Simulation summary

crystal & space group & case & theory & result & experiment \\
\hline
Au4Cu3Zn & I4/mmm & - & hybrid DFT (HSE06) & density of states within about 0.2 eV of the Fermi level 0.247 states/eV per atom & - \\
Rh$_3$NiGa$_2$ & P-3m1, No. 164 & uniaxial strain ε = -2% along [1-100] & DFT (r2SCAN) & net magnetic moment 0.3 μB/atom & - \\
Ga$_2$AlAs$_3$ & Cmc2$_1$, No. 36 & - & hybrid DFT (HSE06) & volume 23 Å³/atom & - \\
NbO$_2$ & P6$_3$/mmc, No. 194 & - & rev-vdW-DF2 & volume 12 Å³/atom & NbO2 (I41/a): volume 11.69 Å³/atom (diffraction) \\